{"formula": "stannite-type SnHgCu2Te4", "xc": "r²SCAN+SOC", "volume [Å³/atom]": 30}
{"formula": "Al2RhRu2Ti", "sg": "Cmmm, #65", "case": "under uniaxial strain of +1.2% in the [010] direction", "xc": "MACE-MPA-0 (machine-learned potential)", "volume [Å³/atom]": 14}
{"formula": "Rb3BAs2", "sg": "C2/c, #15", "case": "at a pressure of 4.5 GPa", "experiment": "Rb3BAs2 (C2/c) at ambient pressure: volume = 34.62 Å³/atom (diffraction)", "xc": "GGA-PBEsol", "volume [Å³/atom]": 28}
{"formula": "MgAs4", "sg": "P2_1/c, #14", "experiment": "MgAs4 (P41212): volume = 22.91 Å³/atom (diffraction)", "xc": "r²SCANh", "volume [Å³/atom]": 23}
{"formula": "Mg2NaCsSb2", "sg": "P4mm, #99", "xc": "optPBE-vdW", "volume [Å³/atom]": 35}
{"formula": "Tl2RbKO2", "sg": "Cm, #8", "xc": "PBEsol+D3", "volume [Å³/atom]": 24}
{"formula": "Ga2AgLiTe4", "sg": "I-4, #82", "case": "under uniaxial strain of +1.2% in the [110] direction", "xc": "r²SCAN+D4", "volume [Å³/atom]": 30}
{"formula": "CoAlSi", "sg": "P21/m", "xc": "SevenNet-0 (machine-learned potential)", "volume [Å³/atom]": 14}